Calculated properties

1. Cu4InGa3O8 (space group C2/m): MACE-MPA-0 (machine-learned potential) cell volume per atom 12 Å³/atom
2. T′-CuPr2O4 (space group I4/mmm), at 2.5 GPa: DFT (PBE) cell parameter a 3.952 Å, unit cell dimension c 11.82 Å, calculated density 7.362 g cm⁻³, average nearest-neighbor distance ⟨dNN⟩ 2.179 Å, shortest bond length from Pr to its first coordination sphere 2.331 Å, largest Pr–ligand distance in the first coordination shell 2.619 Å; vs experimental value: CuPr2O4 (I4/mmm) at ambient pressure: a = 3.96, c = 12.236 Å (298 K, X-ray powder diffraction)
3. Zn4CdMg3O8 (space group Pm), +2% uniaxial strain along [001]: PBE+D4 conduction-band effective mass 0.20 mₑ
4. SnGe2SiO8 (space group C2/m), +1% biaxial strain in the (001) plane, other dimensions held: HSE06@PBE theoretical VBM–CBM gap 3.5 eV
5. Ga2InN3 (space group P3m1): PET-OMat-S (machine-learned potential) ΔEf -0.3 eV per atom
6. AgLi3 (space group Fm-3m), +0.8% biaxial strain in the (001) plane: BLYP lowest zone-center optical phonon frequency (negative if imaginary) 141.2 1/cm
7. AlGa3O6 (space group Cm), +0.8% biaxial strain in the (001) plane: HSE06@PBE theoretical lowest direct band-gap energy E_dir 4.506 eV; vs experimental value: Al0.5Ga1.5O3 (alloy, monoclinic beta, C2/m): band gap = 5.15 eV (film, XPS energy loss onset)
8. Cs2FI (space group R-3m), at 3 GPa: DFT (PBEsol) cell volume per atom 33 Å³/atom
9. MgCu2-type Pd2Ba, on the lattice of BaRh2: DFT (PBEsol) (remark: doubtful) density of states within about 0.2 eV of the Fermi energy 0.193 states/eV per atom
10. Sn2Cu3Ni3 (space group Pm): DFT (r2SCAN) mean first-shell distance ⟨R⟩ for the Cu site 2.752 Å
11. TeMoSe6 (space group P4/mmm): DFT (LDA) density of states within about 0.2 eV of the Fermi energy 0.721 states/eV per atom
12. GeSiO4 (space group Cmmm), +2.4% uniaxial strain along [001]: DFT (PBEsol) cell parameter a 6.002 Å, b-axis lattice constant 6.080 Å, unit cell dimension c 2.846 Å, calculated density 5.267 g cm⁻³, average nearest-neighbor distance ⟨dNN⟩ 1.809 Å, shortest bond length from Ge to its first coordination sphere 1.875 Å
13. AlScN2 (space group P3m1): DFT (PBE) cell volume per atom 13 Å³/atom
14. GaInSeTe2 (space group R3m): rVV10 calculated density 6.048 g cm⁻³, average nearest-neighbor distance ⟨dNN⟩ 2.885 Å, cell parameter a 4.191 Å, unit cell dimension c 28.09 Å, mean Ga-site bond distance (CN = 6) 2.904 Å
15. Cd2SeTe (space group P-4m2): DFT (r2SCAN) cell volume per atom 32 Å³/atom
16. Ti3C2Cr (space group P6_3/mmc): PET-OMat-S (machine-learned potential) lowest zone-center optical phonon frequency (negative if imaginary) 56.30 1/cm
17. SnGe5Si2 (space group R3m), -1.5% biaxial strain in the (0001) plane: DFT (LDA) density of states within about 0.2 eV of the Fermi energy 0.063 states/eV per atom, strain energy 5.531 meV atom⁻¹, mean in-plane stress (negative in compression) -2.627 GPa
18. Sc2Ge2Se2S3 (space group P3m1): DFT (LDA) (remark: doubtful: it includes the strain energy of another functional's geometry) ΔEf -1.1 eV per atom
19. PbCsI2Br perovskite (space group P4/mmm): DFT (r2SCAN) cell parameter a 6.364 Å, unit cell dimension c 5.928 Å, calculated density 4.660 g cm⁻³, average nearest-neighbor distance ⟨dNN⟩ 3.328 Å
20. hexagonal-diamond Ge: Tersoff (force field) cell volume per atom 23 Å³/atom; vs experimental value: Ge (Fd-3m): volume = 22.63 Å³/atom (diffraction)
21. MoTi2Se6 (space group C2/m): r2SCAN+rVV10 density of states within about 0.2 eV of the Fermi energy 0.550 states/eV per atom
22. Pb2Si3CGe4 (space group R3m), at 4.5 GPa: DFT (PBEsol) density of states within about 0.2 eV of the Fermi energy 0.249 states/eV per atom
23. TiTa2HfSi4 (space group R3m): DFT (LDA) theoretical VBM–CBM gap 0.0 eV
24. Al3Ga5N8 (space group Cm), +1.2% biaxial strain in the (001) plane: DFT (LDA) directional harmonic mean hole mass ⟨1/mh*⟩⁻¹ 0.511 mₑ